DFT results

Calculations on In2Ga2SSe3 in P3m1 (-1.5% (0001) biaxial strain) with PBE+D3(BJ) yield a volume of 25.4 Å³ per atom.

With DFT-PBE, we obtain for MnP-type PtGe in Pnma a volume of 17.0 Å³ per atom. As measured, it has a volume of 16.08 Å³/atom (diffraction).

With DFT-PBEsol, we obtain for alpha-Cs3Sb2Cl9 in P321 (external pressure of 2 GPa) a volume of 28.9 Å³ per atom. Measurements on Cs3Sb2Cl9 (P321) at ambient pressure find a volume of 33.68 Å³/atom (diffraction).

Calculations on BiGaO3 in P63/mmc (external pressure of 3 GPa) with PET-OMat-S+D3(BJ) (machine-learned potential) yield a volume of 13.4 Å³ per atom.